Within vdW-DF2, AgSb2Cl12 (space group P-1, triclinic) is found to have a mean atomic volume of 28 Å³/atom.
Within r²SCAN+rVV10, ZrTaSnTe6 (space group Cm, monoclinic) is found to have a mean atomic volume of 31 Å³/atom.
Sr2Sc2O5 (space group P4/mmm) was studied in MACE-MPA-0+D3(BJ) (machine-learned potential), where its mean atomic volume equals 15 Å³/atom.
Within Stillinger-Weber (force field), Zn4TeSSe2 (space group Cm, monoclinic) is found to have a mean atomic volume of 24 Å³/atom.
HfRu2Cu (space group P4/mmm, tetragonal) (under 4 GPa) was studied in LDA, where its mean atomic volume equals 14 Å³/atom.
Within rVV10, SbS (space group P-3m1) (-0.5% biaxial strain in the (0001) plane) is found to have a mean atomic volume of 26 Å³/atom.
Within SevenNet-l3i5 (machine-learned potential), Zn4CdS4Te (space group I4/m) is found to have a mean atomic volume of 19 Å³/atom.
Within PBEsol, Cu5InF8 (space group C2/m, monoclinic) (remark: doubtful: it relaxed to a cell whose proportions differ from the given one's by over 8%) is found to have a mean atomic volume of 14 Å³/atom.
Within PBEsol, La4Co3Zn (space group Pmm2, orthorhombic) is found to have a mean atomic volume of 22 Å³/atom.
Within r²SCAN, ZrTiFe2Ir2Ga2 (space group P-4m2, tetragonal) is found to have a mean atomic volume of 14 Å³/atom.
Within N12, HgSe (space group R3m, rhombohedral) is found to have a mean atomic volume of 30 Å³/atom. In experiments on HgSe (F-43m), the volume is 28.07 Å³/atom (diffraction).
CaSnS2 (space group Fd-3m) was studied in r²SCAN, where its mean atomic volume equals 24 Å³/atom.
C12H32N2O9 (space group C2, monoclinic) was studied in r²SCAN+D3(BJ), where its mean atomic volume equals 8 Å³/atom. Experiment gives it a volume of 8.25 Å³/atom (120 K, diffraction).
La2CF2 (space group R-3m) was studied in SevenNet-l3i5+D3(BJ) (machine-learned potential), where its mean atomic volume equals 19 Å³/atom.
Sc4AsTe4 (space group C2/m, monoclinic) was studied in LDA, where its mean atomic volume equals 25 Å³/atom.
TaRuCoGa (space group F-43m, cubic) (-1% (111) biaxial strain) was studied in OFR2, where its mean atomic volume equals 14 Å³/atom.
Within optB86b-vdW, Cd3SnS2Se2 (space group Pmm2, orthorhombic) is found to have a mean atomic volume of 23 Å³/atom.
Within AM05, AlGaN2 (space group P3m1, trigonal) (+2.4% [0001] uniaxial strain) is found to have a mean atomic volume of 11 Å³/atom.
TiOCl (space group Pmmn, orthorhombic) was studied in r²SCAN+D3(BJ), where its mean atomic volume equals 16 Å³/atom. Experiment gives TiOCl (Pmmn) a volume of 17.06 Å³/atom (diffraction).
TaRu7 (space group Fm-3m) was studied in r²SCAN, where its mean atomic volume equals 14 Å³/atom.
NbMoNi3Al3 (space group Pmm2, orthorhombic) was studied in PBEsol, where its mean atomic volume equals 13 Å³/atom.
CuAlTe2 (space group Pm, monoclinic) was studied in rev-vdW-DF2, where its mean atomic volume equals 26 Å³/atom.
Within PBEsol, Na3TaF8 (space group C2/c) (at 8 GPa) is found to have a mean atomic volume of 11 Å³/atom. In the lab, Na3TaF8 (C2/c) at ambient pressure shows a volume of 12.28 Å³/atom (153 K, diffraction).
Within HSE06, Hf2FePtSb2 (space group I-42d, tetragonal) is found to have a mean atomic volume of 20 Å³/atom.